monoclinic LuO7Si2Y in C2, at 1.5 GPa
functional: PET-OMat-S (machine-learned potential)
V/N: 13 Å3/atom

wolframite-type MgWO4 in P2/c, -2% biaxial strain in the (010) plane
functional: HSE06@PBE
calculated energy band gap: 5.1 eV
observed: unstrained MgWO4 (wolframite, monoclinic, P2/c): band gap = 4.06 eV

monoclinic magnesium cadmium zinc oxide Mg2CdZnO4 in Pm
functional: AM05
V/N: 13 Å3/atom

orthorhombic BN2Sb in Pmmn
functional: PBE
V/N: 12 Å3/atom

rhombohedral Pt-Ga-Al compound PtGaAl in R-3m, on the lattice of AuGaAl
functional: PBEsol
density of states within about 0.2 eV of the Fermi energy: 0.394 states/eV per atom

Pb2HfZrO6 in P4mm, +1.6% biaxial strain in the (110) plane, other dimensions held
functional: r²SCAN
elastic strain energy: 6.655 meV/atom
avg. in-plane stress (+ = tension): 4.751 GPa

tetragonal calcium aluminum tantalum oxide Ca2AlTaO6 in P4/mmm
functional: r²SCAN+D3(BJ)
calculated minimum vertical band gap: 2.744 eV

rhombohedral CGe4Si5 in R3m
functional: r²SCAN
a-axis length: 3.775 Å
c: 46.55 Å
ρ_calc: 3.841 g/cc
avg. NN distance r_NN: 2.267 Å
shortest C nearest-neighbour distance: 2.016 Å
maximum distance from C to its first-shell neighbors: 2.246 Å

tetragonal lead tin sulfide PbSn4S5 in I4/mmm, -0.8% biaxial strain in the (001) plane
functional: PBEsol
a-axis length: 4.049 Å
c: 28.92 Å
ρ_calc: 5.900 g/cc
avg. NN distance r_NN: 2.841 Å
shortest S nearest-neighbour distance: 2.828 Å
maximum distance from S to its first-shell neighbors: 2.964 Å
observed: unstrained PbSn4S5 (montesite): density = 5.66 g/cm³ (natural, massive; species status uncertain)

rhombohedral cesium thallium lead fluoride CsTlPb2F6 in R3
functional: LAK
V/N: 21 Å3/atom

trigonal C6Si5Ta in P3m1, -2.4% biaxial strain in the (11-20) plane, other dimensions held
functional: r²SCAN
avg. NN distance r_NN: 1.871 Å
shortest Si nearest-neighbour distance: 1.844 Å
maximum distance from Si to its first-shell neighbors: 1.880 Å

rhombohedral zinc scandium aluminum oxide Zn2ScAl3O8 in R-3m
functional: PBE
V/N: 10 Å3/atom

L12 Pt3Mn in Pm-3m
functional: PBE
remark: doubtful
Fermi velocity averaged over the Fermi surface: 3.894 10⁵ m/s

tetragonal lanthanum palladium antimonide LaPd2Sb2 in P4/nmm, +2.25% shear strain between [110] and [001]
functional: PBEsol
remark: doubtful: the cells may differ in a second way, such as a distortion that only some of them made, so their differences needn't come from the stated change
density of states within about 0.2 eV of the Fermi energy: 0.377 states/eV per atom

L12 AgPt3 in Pm-3m, +1.5% biaxial strain in the (110) plane
functional: PBEsol
lowest zone-center optical phonon frequency (negative if imaginary): 117.6 1/cm

orthorhombic manganese tungsten boride MnWB2 in Amm2
functional: PET-OMat-S (machine-learned potential)
B_0: 276 GPa

HfZrO4 in P21/c
functional: PBEsol
lowest zone-center optical phonon frequency (negative if imaginary): 87.44 1/cm
mean high-frequency relative permittivity: 4.939
long-wavelength refractive index n_∞ averaged over polarisation directions: 2.222

tetragonal cesium calcium vanadium oxide Cs2CaV4O12 in P4/mmm
functional: r²SCAN
ρ_calc: 3.462 g/cc
avg. NN distance r_NN: 1.886 Å
a-axis length: 7.786 Å
c: 5.551 Å
mean distance between the calcium site and the 8 closest atoms: 2.506 Å

trigonal GeSi15 in P3m1, +2.4% shear strain between [0001] and [11-20]
functional: Tersoff (force field)
elastic strain energy: 1.668 meV/atom
σ_shear: 1.102 GPa

trigonal MoNbSe3Te in P3m1
functional: SCAN
density of states within about 0.2 eV of the Fermi energy: 0.636 states/eV per atom

hexagonal As2Ga3P in P6_3mc
functional: PBEsol
ΔH_f: -0.3 eV atom⁻¹

In3AsSb2 in P3m1
functional: PBEsol
B_0: 46 GPa

NaLiNb2O6 in R3, +1.2% biaxial strain in the (0001) plane
functional: PBEsol
V/N: 12 Å3/atom

hexagonal molybdenum nitride MoN in P6_3/mmc
functional: BLYP
ΔH_f: -0.5 eV atom⁻¹
observed: MoN (phase not stated): formation enthalpy = -17 kcal/mol

BAlPSb in P3m1
functional: LDA
remark: without LO-TO splitting
highest Γ-point phonon frequency: 670 1/cm

monoclinic Ru-Ni-Cu compound RuNi2Cu2 in C2/m, +1.5% biaxial strain in the (100) plane
functional: CHGNet 0.3.0 (machine-learned potential)
V/N: 12 Å3/atom

cubic Mg-Ag-Cd-Sn compound MgAgCdSn in F-43m
functional: PET-OMAD-S (machine-learned potential)
remark: without LO-TO splitting
highest Γ-point phonon frequency: 168 1/cm

hexagonal C2SiZr in P6_3mc
functional: revPBE
remark: doubtful: it includes the strain energy of another functional's geometry
ΔH_f: 0.0 eV atom⁻¹

rutile HfO2 in P4_2/mnm, -1.5% biaxial strain in the (001) plane
functional: PET-OMat-S (machine-learned potential)
remark: without LO-TO splitting
highest Γ-point phonon frequency: 803 1/cm
observed: unstrained HfO2 (P21/c): highest zone-centre phonon = 773 cm⁻¹ (Raman scattering)

Ca2MgH4Sb2O10 in P-1
functional: r²SCAN
calculated minimum vertical band gap: 3.412 eV

Ti2IrPdSi4 in Pm
functional: PET-OMat-S (machine-learned potential)
ΔH_f: -0.5 eV atom⁻¹

rhombohedral BrINi in R3m, +1.5% biaxial strain in the (0001) plane
functional: rev-vdW-DF2
a-axis length: 3.854 Å
c: 18.17 Å
ρ_calc: 5.659 g/cc
avg. NN distance r_NN: 2.636 Å
shortest Ni nearest-neighbour distance: 2.610 Å
maximum distance from Ni to its first-shell neighbors: 2.686 Å